Computed values

Crystal & Symmetry & Theory & Remark & Result & experiment \\
\hline
SrAlSiH & P3m1 & DFT-r2SCAN & - & n-type DOS effective mass 1.8 m_e; electron effective density of states (Nc) at 300 K 5.8e+19 cm⁻³; energy separation between the two lowest conduction bands 1.40 eV; hole effective mass mp* 0.69 m_e; valence band DOS mass 0.93 m_e; 300 K effective density of valence-band states NV 2.3e+19 cm⁻³ & - \\
Fr5AmO6 & C2/m & DFT-r2SCAN & - & V/N 25 Å^3/atom & - \\
SrCaNi(PO4)2 & P-1 & DFT-HSE06 & - & maximum absolute site-projected moment within Ni spheres 1.72 μB & - \\
Li4Sm3Ge4 & Immm & DFT-r2SCAN & metallic, and in good metals electrons carry most of the heat & electron thermal conductivity ke at 300 K (WF law) 18 W/m·K; B/G 1.26; longitudinal wave speed cL 4.69 km s⁻¹; S-wave velocity VS 2.92 km s⁻¹; vm 3.21 km s⁻¹; Debye temperature 355 K; κL,min 0.81 W/m·K & - \\
Rb2IBr3 & P42/nmc & r2SCAN + SOC & - & valence-band spin-splitting energy 0.00 meV; VB spin-splitting coefficient α 0.00 eV Å; CB spin splitting 0.00 meV; conduction-band spin-splitting coefficient α 0.00 eV Å & - \\
SnSbS2Cl & P21/m & r2SCAN+rVV10 & - & energy separation ΔE to the next valence band 0.17 eV & - \\
Ti2Mn2Ir2GaSi & P-4m2 & DFT-r2SCAN & - & Ir–Si nearest-neighbor distance 2.55 Å; Ti–Ir nearest-neighbor distance 2.55 Å; Ti–Mn nearest-neighbor distance 2.56 Å; Mn–Ga nearest-neighbor distance 2.59 Å & - \\
K5Na(S2O6)2Cl2 & P4/mnc & r2SCAN + SOC & - & valence-band spin-splitting energy 0.00 meV; VB spin-splitting coefficient α 0.00 eV Å; CB spin splitting 0.00 meV; conduction-band spin-splitting coefficient α 0.00 eV Å & - \\
Ca6Mg2Ir & Fm-3m & DFT-r2SCAN & - & principal EFG component Vzz at the Ca site -2.33 ×10²¹ V/m²; asymmetry parameter η of the Ca EFG tensor 0.00; Ca quadrupolar coupling constant CQ (absolute value) 2.30 MHz; highest NQR transition frequency for Ca 0.493 MHz; principal EFG component Vzz at the Mg site 0.00 ×10²¹ V/m²; principal EFG component Vzz at the Ir site 0.00 ×10²¹ V/m² & - \\
TiPd4Sn & C2/m & DFT-r2SCAN & - & second-order elastic constant C44 63.4 GPa; second-order elastic constant C55 33.6 GPa; second-order elastic constant C66 78.3 GPa; second-order elastic constant C15 15.7 GPa; second-order elastic constant C25 -5.6 GPa; second-order elastic constant C35 -0.1 GPa & - \\
NaTl2AlBr6 & P-3m1 & r2SCAN+rVV10 & - & number of electrons in occupied 6s states per Tl atom 2.0; centre of gravity of the occupied Tl 6s states with respect to the top of the valence band -3.39 eV; number of electrons in occupied 6p states per Tl atom 0.7; number of electrons in occupied 3p states per Al atom 1.7; number of electrons in occupied 4p states per Br atom 5.4; centre of gravity of the occupied Br 4p states with respect to the top of the valence band -1.50 eV & - \\
MnP2O7 & P-1 & r2SCAN+U & - & effective electron mass at 8° to the [1−11] direction 0.71 m_e; electron effective mass at 25° from the a axis 4.7 m_e; effective electron mass at 15° to the [111] direction 21 m_e & - \\
CdMn2TiO6 & R3 & r2SCAN+U & - & net magnetic moment μ 0.8 Bohr magnetons per atom & - \\
BaMgSbF & P4/nmm & r2SCAN+rVV10 & - & hole eff. mass (ab plane) 0.41 m_e & - \\
Ac2CoFeO6 & P4/mmm & DFT-r2SCAN & - & ⟨μ_spin(Fe)⟩ including induced moments 4.96 μB & - \\
Zr5Mn4Pd & P4/mmm & DFT-r2SCAN & - & Zr–Mn nearest-neighbor distance 2.91 Å; Zr–Pd nearest-neighbor distance 2.91 Å & - \\
FeAl & Cmmm & DFT-r2SCAN & - & maximum spin moment within an atomic sphere 2.57 μB & FeAl (Pm-3m): ordered moment 0 μB (for Fe) \\
Rb2ZrSi2O7 & P21/m & DFT-r2SCAN & - & number of electrons in occupied 4p states per Rb atom 6.0; centre of gravity of the occupied Rb 4p states with respect to the top of the valence band -8.97 eV; number of electrons in occupied 4d states per Zr atom 1.8; centre of gravity of the occupied Zr 4d states with respect to the top of the valence band -3.27 eV; number of electrons in occupied 3p states per Si atom 0.9; centre of gravity of the occupied Si 3p states with respect to the top of the valence band -3.99 eV & - \\
BaCaN & P3m1 & r2SCAN+rVV10 & - & ⟨V_Bader⟩(Ba) 33.4 Å³; ⟨V_Bader⟩(Ca) 31.1 Å³; ⟨V_Bader⟩(N) 21.4 Å³ & - \\
TaW3B4 & Pmm2 & DFT-r2SCAN & - & heat of formation -0.5 eV per atom & - \\
Sr2AgAu3Sn4 & P-4m2 & DFT-r2SCAN & - & Au–Sn nearest-neighbor distance 2.68 Å; Ag–Sn nearest-neighbor distance 2.77 Å; Sr–Sn nearest-neighbor distance 3.55 Å & - \\
LaFePdSi2 & I-4m2 & DFT-r2SCAN & - & maximum spin moment within an atomic sphere 2.71 μB & - \\
La6CO5 & C2/m & DFT-r2SCAN & - & heat of formation -2.6 eV per atom & - \\
DyNbO4 & I41/a & DFT-r2SCAN & - & ⟨V_Bader⟩(Dy) 12.7 Å³; ⟨V_Bader⟩(Nb) 9.7 Å³; ⟨V_Bader⟩(O) 12.9 Å³ & - \\